When Zr2Pd9Au (P4/mmm) is calculated with DFT (r2SCAN), the G is 70.2 GPa, the Young's modulus of elasticity is 186 GPa, the transverse contraction ratio is 0.32, the density is 11.6 g/cm³, the bulk modulus (K) is 177 GPa and the universal anisotropy index A^U is 0.49.
We ran DFT (r2SCAN) on tetragonal CuAl$_{8}$ (I4/mmm, No. 139) and found that its G is 50.2 GPa, its Young's modulus of elasticity is 129 GPa, its transverse contraction ratio is 0.28, its density is 3.36 g/cm³, its bulk modulus (K) is 99.6 GPa and its universal anisotropy index A^U is 0.17.
When orthorhombic V$_{5}$NiRh$_{6}$ (Immm, No. 71) is calculated with DFT (r2SCAN), the G is 108 GPa, the Young's modulus of elasticity is 282 GPa, the transverse contraction ratio is 0.30, the density is 9.75 g/cm³, the bulk modulus (K) is 240 GPa and the universal anisotropy index A^U is 0.90.
When monoclinic Hf$_{2}$GaAl (P2$_{1}$/m, No. 11) is calculated with DFT (r2SCAN), the G is 75.9 GPa, the Young's modulus of elasticity is 190 GPa, the transverse contraction ratio is 0.25, the density is 10.2 g/cm³, the bulk modulus (K) is 127 GPa and the universal anisotropy index A^U is 1.2.
We ran DFT (r2SCAN) on rhombohedral Li$_{3}$In$_{2}$ (R$\bar{3}$m, No. 166) and found that its G is 25.7 GPa, its Young's modulus of elasticity is 61.7 GPa, its transverse contraction ratio is 0.20, its density is 4.39 g/cm³, its bulk modulus (K) is 33.9 GPa and its universal anisotropy index A^U is 2.7.
We ran r²SCAN+rVV10 on triclinic C$_{12}$H$_{12}$Cl$_{2}$CoN$_{2}$ (P$\bar{1}$, No. 2) and found that its G is 4.8 GPa, its Young's modulus of elasticity is 13.0 GPa, its transverse contraction ratio is 0.36, its density is 1.68 g/cm³, its bulk modulus (K) is 14.3 GPa and its universal anisotropy index A^U is 2.4.
We ran r²SCAN+rVV10 on monoclinic C$_{10}$H$_{16}$Cl$_{2}$N$_{4}$ (C2/c, No. 15) and found that its G is 6.0 GPa, its Young's modulus of elasticity is 15.8 GPa, its transverse contraction ratio is 0.32, its density is 1.44 g/cm³, its bulk modulus (K) is 13.5 GPa and its universal anisotropy index A^U is 2.9.
We ran DFT (r2SCAN) on trigonal Sc$_{3}$ZnGa$_{2}$ (P$\bar{3}$m1, No. 164) and found that its G is 46.7 GPa, its Young's modulus of elasticity is 118 GPa, its transverse contraction ratio is 0.27, its density is 5.08 g/cm³, its bulk modulus (K) is 84.8 GPa and its universal anisotropy index A^U is 2.9.
We ran DFT (r2SCAN) on Y2Pt6Ge (P-3m1) and found that its G is 46.2 GPa, its Young's modulus of elasticity is 128 GPa, its transverse contraction ratio is 0.38, its density is 14.6 g/cm³, its bulk modulus (K) is 177 GPa and its universal anisotropy index A^U is 2.5.
We ran DFT (r2SCAN) on monoclinic Ta$_{2}$Ga$_{3}$ (C2/m, No. 12) and found that its G is 82.3 GPa, its Young's modulus of elasticity is 209 GPa, its transverse contraction ratio is 0.27, its density is 11.7 g/cm³, its bulk modulus (K) is 151 GPa and its universal anisotropy index A^U is 0.59.
When monoclinic C$_{6}$H$_{10}$O$_{5}$ (C2, No. 5) is calculated with r²SCAN+rVV10, the G is 8.4 GPa, the Young's modulus of elasticity is 21.3 GPa, the transverse contraction ratio is 0.28, the density is 1.63 g/cm³, the bulk modulus (K) is 14.5 GPa and the universal anisotropy index A^U is 4.7.
When hexagonal TiPtGa (P6$_{3}$/mmc, No. 194) is calculated with DFT (r2SCAN), the G is 59.4 GPa, the Young's modulus of elasticity is 160 GPa, the transverse contraction ratio is 0.34, the density is 11.3 g/cm³, the bulk modulus (K) is 162 GPa and the universal anisotropy index A^U is 0.69.
We ran r²SCAN+rVV10 on orthorhombic Sn$_{4}$Sb$_{3}$Te (Cmmm, No. 65) and found that its G is 28.1 GPa, its Young's modulus of elasticity is 72.4 GPa, its transverse contraction ratio is 0.29, its density is 6.92 g/cm³, its bulk modulus (K) is 57.3 GPa and its universal anisotropy index A^U is 1.7.
When monoclinic Ba$_{3}$Zn$_{2}$As$_{2}$P$_{2}$ (C2/m, No. 12) is calculated with r²SCAN+rVV10, the G is 30.4 GPa, the Young's modulus of elasticity is 75.5 GPa, the transverse contraction ratio is 0.24, the density is 5.23 g/cm³, the bulk modulus (K) is 48.5 GPa and the universal anisotropy index A^U is 0.33.
We ran DFT (r2SCAN) on hexagonal Ca$_{2}$RhAl$_{3}$ (P6$_{3}$/mmc, No. 194) and found that its G is 52.0 GPa, its Young's modulus of elasticity is 127 GPa, its transverse contraction ratio is 0.22, its density is 3.71 g/cm³, its bulk modulus (K) is 75.9 GPa and its universal anisotropy index A^U is 0.09.
We ran DFT (r2SCAN) on orthorhombic Sr$_{2}$InGeS$_{5}$ (Cmc2$_{1}$, No. 36) and found that its G is 24.7 GPa, its Young's modulus of elasticity is 63.2 GPa, its transverse contraction ratio is 0.28, its density is 4.07 g/cm³, its bulk modulus (K) is 45.9 GPa and its universal anisotropy index A^U is 1.1.
We ran r²SCAN+rVV10 on LaAg3Se3 (R-3) and found that its G is 19.8 GPa, its Young's modulus of elasticity is 52.3 GPa, its transverse contraction ratio is 0.32, its density is 6.75 g/cm³, its bulk modulus (K) is 48.0 GPa and its universal anisotropy index A^U is 0.31.
We ran DFT (r2SCAN) on monoclinic Zr$_{2}$AlSn (P2$_{1}$/m, No. 11) and found that its G is 55.1 GPa, its Young's modulus of elasticity is 142 GPa, its transverse contraction ratio is 0.28, its density is 6.36 g/cm³, its bulk modulus (K) is 108 GPa and its universal anisotropy index A^U is 1.6.
When Na2UBr6 (P-3m1) is calculated with r²SCAN+U, the G is 7.6 GPa, the Young's modulus of elasticity is 19.5 GPa, the transverse contraction ratio is 0.28, the density is 4.26 g/cm³, the bulk modulus (K) is 15.0 GPa and the universal anisotropy index A^U is 0.17.
When orthorhombic V$_{12}$MnGe$_{3}$ (Pmmm, No. 47) is calculated with DFT (r2SCAN), the G is 92.6 GPa, the Young's modulus of elasticity is 237 GPa, the transverse contraction ratio is 0.28, the density is 6.98 g/cm³, the bulk modulus (K) is 179 GPa and the universal anisotropy index A^U is 0.11.
When Nb3Bi (Pm-3n) is calculated with DFT (r2SCAN), the G is 69.9 GPa, the Young's modulus of elasticity is 184 GPa, the transverse contraction ratio is 0.32, the density is 10.6 g/cm³, the bulk modulus (K) is 168 GPa and the universal anisotropy index A^U is 0.50.
We ran DFT (r2SCAN) on NbRuB (Pmma) and found that its G is 147 GPa, its Young's modulus of elasticity is 376 GPa, its transverse contraction ratio is 0.28, its density is 9.32 g/cm³, its bulk modulus (K) is 288 GPa and its universal anisotropy index A^U is 1.1.
When rhombohedral Zr$_{8}$C$_{3}$ON$_{4}$ (R$\bar{3}$m, No. 166) is calculated with DFT (r2SCAN), the G is 164 GPa, the Young's modulus of elasticity is 401 GPa, the transverse contraction ratio is 0.22, the density is 6.98 g/cm³, the bulk modulus (K) is 243 GPa and the universal anisotropy index A^U is 0.10.
When SrVO3 (P4/mbm) is calculated with r²SCAN+U, the G is 109 GPa, the Young's modulus of elasticity is 273 GPa, the transverse contraction ratio is 0.25, the density is 5.39 g/cm³, the bulk modulus (K) is 178 GPa and the universal anisotropy index A^U is 0.06. In the lab, SrVO3 (Pm-3m) shows a shear modulus of 90 GPa and a Young's modulus of 224 GPa.